DFT results

[r²SCAN] anti-CdCl2-type caesium oxide, 1 GPa: V/N = 31.7 Å^3/atom [lab value: Cs2O (R-3m) at ambient pressure: volume 33.10 Å³/atom (diffraction)]
[GGA-PBEsol] Al2PAs in R3m: V/N = 21.7 Å^3/atom
[GGA-PBEsol] TaW2 in Fmmm: V/N = 16.2 Å^3/atom
[GGA-PBEsol] Mn2OS in P-6m2, 10 GPa: V/N = 10.0 Å^3/atom
[PET-OMAD-S+D3(BJ) (machine-learned potential)] WMoS2Se2 in Cm, +0.75% biaxial strain in the (100) plane: V/N = 17.7 Å^3/atom
[GGA-PBEsol] Mn2Co5Ni in P4/mmm (remark: doubtful): V/N = 10.1 Å^3/atom
[LDA] LiGe3O4 in Cmmm, 20 GPa: V/N = 9.8 Å^3/atom
[PBE+D3(BJ)] Bi2SbTe3 in P3m1, +1.2% strain applied along the [1-100] axis: V/N = 32.9 Å^3/atom
[MACE-MPA-0 (machine-learned potential)] TaNbMo2Al12 in Pmmm, -1.2% strain applied along the [100] axis: V/N = 14.9 Å^3/atom
[GGA-PBE] Sc2InGaO6 in P-3m1: V/N = 12.6 Å^3/atom
[GGA-PBE] Ta7WC6Si2 in Cm, -0.8% uniaxial strain along [001]: V/N = 12.7 Å^3/atom
[GGA-PBEsol] CoNiGeSi in Pmc2_1, +3% strain applied along the [100] axis: V/N = 12.3 Å^3/atom
[PET-OMat-S (machine-learned potential)] RuNiAl2 in P4/mmm, (001)-plane biaxial strain: -2%: V/N = 12.6 Å^3/atom
[rev-vdW-DF2] Al4N3P in P-6m2: V/N = 18.1 Å^3/atom
[GGA-PBEsol] MgPbO3 in R3c, 5 GPa: V/N = 11.7 Å^3/atom
[MACE-MPA-0 (machine-learned potential)] Co2PdFe in P2_1/m: V/N = 12.5 Å^3/atom
[r2SCAN+rVV10] ZrMoTe4 in P-6m2: V/N = 28.3 Å^3/atom
[PET-MAD-S 1.6 (machine-learned potential)] δ-WN in P-6m2, +1.5% biaxial strain in the (0001) plane: V/N = 10.3 Å^3/atom [lab value: unstrained WN (P-6m2): volume 10.23 Å³/atom (diffraction)]
[GGA-PBEsol] Zn3CS in P3m1: V/N = 13.8 Å^3/atom
[GGA-PBE] HfTi3O8 in Cmmm, (010)-plane biaxial strain: +4.5%: V/N = 12.0 Å^3/atom
[GGA-PBEsol] Mg2SnSiN4 in I-4: V/N = 12.2 Å^3/atom
[PET-MAD-S 1.6+D3(BJ) (machine-learned potential)] WCrS2Se2 in P3m1, (0001)-plane biaxial strain: -3%: V/N = 17.7 Å^3/atom
[r²SCAN] Zn3P2 in Ia-3: V/N = 18.2 Å^3/atom [lab value: Zn3P2 (P42/nmc): volume 18.59 Å³/atom (diffraction)]
[PW91] CsCl-type LiAg in Pm-3m: V/N = 15.9 Å^3/atom [lab value: volume 15.90 Å³/atom (diffraction)]
[GGA-PBE] Cu3AsSe2S2 in Cmm2: V/N = 20.5 Å^3/atom
[GGA-PBE] Mg2HfSnO6 in I4/m: V/N = 12.3 Å^3/atom
[GFN1-xTB (tight binding)] hexagonal diamond tin in P6_3/mmc, (11-20)-plane biaxial strain: -3%: V/N = 33.5 Å^3/atom [lab value: unstrained Sn (I41/amd): volume 27.05 Å³/atom (diffraction)]
[SevenNet-0 (machine-learned potential)] hexagonal tungsten carbide: V/N = 10.6 Å^3/atom [lab value: volume 10.38 Å³/atom (300 K, diffraction)]
[GGA-PBE] TaNb2CN2 in Immm: V/N = 10.9 Å^3/atom
[PET-MAD-S 1.6 (machine-learned potential)] Cu2HgSiTe4 in I-4: V/N = 28.2 Å^3/atom
[PET-OMat-S (machine-learned potential)] CuCo3 in P-6m2: V/N = 11.1 Å^3/atom
[MACE-MPA-0 (machine-learned potential)] GeSiO4 in Ima2: V/N = 21.0 Å^3/atom